[r2SCAN meta-GGA] tetragonal CaAuBi (space group P4/nmm): volume = 27.3 Å³/atom; vs expt.: CaAuBi (F-43m): volume = 26.80 Å³/atom (diffraction)
[DFT (PBEsol)] monoclinic ordered Ta0.5Nb0.5As (space group Pc): volume = 17.1 Å³/atom
[r²SCAN+D4] CsHgZnSe2 (space group Cmme): volume = 31.9 Å³/atom
[PET-OMat-S (machine-learned potential)] AgZn2GaSe4 (space group Pm): volume = 24.9 Å³/atom
[EAM (force field)] tetragonal Pt3AuPd2Cu6 (space group I4mm), biaxially strained by +3% in the (100) plane: volume = 13.4 Å³/atom
[GAM] tetragonal ordered SnS0.2Se0.6Te0.2 (space group I4mm), at 1 GPa: volume = 31.2 Å³/atom
[HSE06 hybrid DFT] LiLa2AgO2S2 (space group P-4m2): volume = 18.2 Å³/atom
[rVV10] triclinic C6H3I2NSe3 (space group P-1): volume = 18.0 Å³/atom
[DFT (PBEsol)] Y2CdS4 thiospinel: volume = 24.7 Å³/atom
[HSE06+D3] GeBr3 (space group R-3): volume = 38.7 Å³/atom
[rev-vdW-DF2] monoclinic TeSe2 (space group P2_1): volume = 29.9 Å³/atom
[DFT (PBEsol)] Ag4TeS5 (space group I4/m), at 2.5 GPa: volume = 18.0 Å³/atom
[MACE-MPA-0 (machine-learned potential)] monoclinic Sc2CoGaGe (space group C2/m), -1.5% [100] uniaxial strain: volume = 17.1 Å³/atom
[GFN1-xTB (tight binding)] brookite TiO2: volume = 9.6 Å³/atom; vs expt.: volume = 10.72 Å³/atom (diffraction)
[rVV10] monoclinic CCl3F3Ge (space group C2/m): volume = 21.1 Å³/atom
[r²SCAN+D3(BJ)] monoclinic C4F12O5Sb2 (space group C2/c), at 2 GPa: volume = 12.3 Å³/atom; vs expt.: C4F12O5Sb2 (C2/c) at ambient pressure: volume = 14.76 Å³/atom (diffraction)